Calculated properties

Q: What does r2SCAN meta-GGA give for ordered Ga0.75Al0.25P0.25Sb0.75 in R3m, rhombohedral (+0.5% (0001) biaxial strain)?
A: The out-of-plane strain normal to (0001) is -0.242 %.

Q: What does PET-OMAD-S (machine-learned potential) give for Pb3CdSe4 in I4/mmm, tetragonal (at a pressure of 8 GPa)?
A: The atomic volume is 24 Å^3/atom.

Q: What does DFT-LDA give for BaLuCuAlO5 in P4mm, tetragonal?
A: The density of electronic states g(E) within roughly 0.2 eV on either side of the Fermi level is 0.083 states/eV per atom.

Q: What does GGA-PBEsol give for Al5N2PAs2 in R3m, rhombohedral?
A: The formation energy per atom is -0.5 eV/atom.

Q: What does r2SCAN meta-GGA give for Au2CuSbS4 in I-42m, tetragonal?
A: The atomic volume is 22 Å^3/atom.

Task: estimate the B3PW91 result for CaH2 in P4_2/mnm, tetragonal.
Answer: calculated band gap 4.5 eV

Task: estimate the OFR2 result for Y6CP2S3 in C2/m (+4.5% shear strain between [100] and [010]).
Answer: calculated band gap 0.0 eV

Task: estimate the GGA-PBEsol result for SrPtCuGa2 in P4/nmm, tetragonal (+1% (001) biaxial strain).
Answer: atomic volume 19 Å^3/atom

Q: What does GGA-PBEsol give for GdYP2 in R-3m, rhombohedral (+1.2% (0001) biaxial strain)?
A: The a-axis length is 4.027 Å, the lattice parameter c is 19.31 Å, the density ρ is 5.658 g/cm3, the average nearest-neighbour interatomic distance is 2.825 Å, the shortest bond length from P to its first coordination sphere is 2.823 Å and the longest P–X distance (X = first-shell neighbor) is 2.833 Å.

Task: estimate the r2SCAN+rVV10 result for Mo2Ru3Ni3 in P-6m2, hexagonal.
Answer: density of electronic states g(E) within roughly 0.2 eV on either side of the Fermi level 0.775 states/eV per atom

Task: estimate the rVV10 result for C8H18N2Te4 in C2/m, monoclinic (at a pressure of 0.5 GPa).
Answer: atomic volume 12 Å^3/atom

Task: estimate the GGA-PBEsol result for LaNiSi in I4_1md, tetragonal (in the SmNiSi lattice).
Answer: calculated band gap 0.0 eV
Experimentally, unstrained LaNiSi (I41md) has a band gap of 0 eV (a metal, no gap).

Q: What does GGA-PBEsol give for Tl3GaAlSb5 in Imm2, orthorhombic (in the In3GaAlSb5 lattice)?
A: The density of electronic states g(E) within roughly 0.2 eV on either side of the Fermi level is 0.057 states/eV per atom.

Q: What does BEEF-vdW give for Ta3Ni4 in I4/mmm?
A: The atomic volume is 14 Å^3/atom.

Q: What does PET-OMAD-S (machine-learned potential) give for ordered Na0.75Li0.25AlC in P-6m2, hexagonal?
A: The formation energy per atom is 0.2 eV/atom.

Q: What does HSE06+D3(BJ) give for C36H22Br3N10 in P-1, triclinic (at a pressure of 0.5 GPa)?
A: The atomic volume is 11 Å^3/atom.
As measured, C36H22Br3N10 (P-1) at ambient pressure has a volume of 12.88 Å³/atom (293 K, diffraction).

Task: estimate the TM result for Ni12AlSi3 in P4/mmm, tetragonal (+4.5% [001] uniaxial strain).
Answer: density of electronic states g(E) within roughly 0.4 eV on either side of the Fermi level 0.794 states/eV per atom

Task: estimate the MACE-MPA-0 (machine-learned potential) result for HfNb3C3Si in R3m, rhombohedral.
Answer: incompressibility 233 GPa

Task: estimate the DFT-LDA result for UIr3B2 in P6/mmm, hexagonal (+1.5% [0001] uniaxial strain).
Answer: lowest optical-branch frequency at the BZ center (negative for an imaginary mode) 69.59 cm-1

Task: estimate the HSE06 hybrid DFT result for GeBi2Te4 in R3m, rhombohedral (R3m atomic arrangement with 30% mixed pairs).
Answer: calculated band gap 0.4 eV
As measured, GeBi2Te4 (R-3m) has a band gap of 0.2 eV (0 K).

Q: What does GGA-PBEsol give for Ti4NiAg in P4/mmm, tetragonal (-2% (110) biaxial strain)?
A: The atomic volume is 15 Å^3/atom.

Task: estimate the r2SCAN meta-GGA result for Cs2ZnSi in Cmcm, orthorhombic.
Answer: hole effective mass (harmonic mean over directions) 0.623 m_0

Task: estimate the MACE-MPA-0 (machine-learned potential) result for PtPdCo3 in Imm2, orthorhombic.
Answer: isotropic shear modulus μ (Hill approximation) 80.68 GPa, VRH-averaged elastic modulus E 213.3 GPa, Poisson's ratio (Hill) 0.322, longitudinal wave velocity of the polycrystalline aggregate 5.023 km/s, transverse wave speed cT in a polycrystalline solid 2.575 km/s and ΘD (elastic) 364.7 K

Q: What does HSE06 hybrid DFT give for Ca2Pt2GaSn3 in Cm, monoclinic?
A: The density of electronic states g(E) within roughly 0.2 eV on either side of the Fermi level is 0.284 states/eV per atom.

Task: estimate the GGA-PBEsol result for ordered Mg0.2Zn0.8O in Immm, orthorhombic (-1% (001) biaxial strain).
Answer: calculated band gap 1.3 eV
When Mg0.2Zn0.8O (wurtzite, P63mc) is measured, the band gap is 3.58 eV (film, 300 K, UV-Vis transmittance and reflectance).

Q: What does HSE06 hybrid DFT give for WAl8 in I4/mmm (+2% biaxial strain in the (001) plane, other dimensions held)?
A: The density of electronic states g(E) within roughly 0.2 eV on either side of the Fermi level is 0.423 states/eV per atom, the strain energy per atom is 9.058 meV/atom and the average of the two in-plane principal stresses (tension taken as positive) is 4.400 GPa.

Task: estimate the HSE12 result for C15H30InN3O3S3 in P-1 (at 1.5 GPa).
Answer: calculated direct band gap 5.289 eV

Q: What does HSE06 hybrid DFT give for Fe7Ni in Pmmm, orthorhombic?
A: The atomic volume is 12 Å^3/atom.

Task: estimate the r2SCAN meta-GGA result for KLiCdSe2 in C2/m, monoclinic.
Answer: atomic volume 28 Å^3/atom

Q: What does r2SCAN meta-GGA give for MgZr2ScRu2 in I4mm?
A: The density of electronic states g(E) within roughly 0.4 eV on either side of the Fermi level is 0.571 states/eV per atom.

Task: estimate the MACE-MPA-0 (machine-learned potential) result for Li2CdGeS3Te in Cm, monoclinic.
Answer: isotropic shear modulus μ (Hill approximation) 14.28 GPa, VRH-averaged elastic modulus E 37.18 GPa, Poisson's ratio (Hill) 0.302, longitudinal wave velocity of the polycrystalline aggregate 3.714 km/s, transverse wave speed cT in a polycrystalline solid 1.979 km/s and ΘD (elastic) 228.0 K

Task: estimate the rev-vdW-DF2 result for BaCu2Bi4 in Cmmm (+1.6% biaxial strain in the (010) plane, other dimensions held).
Answer: calculated band gap 0.0 eV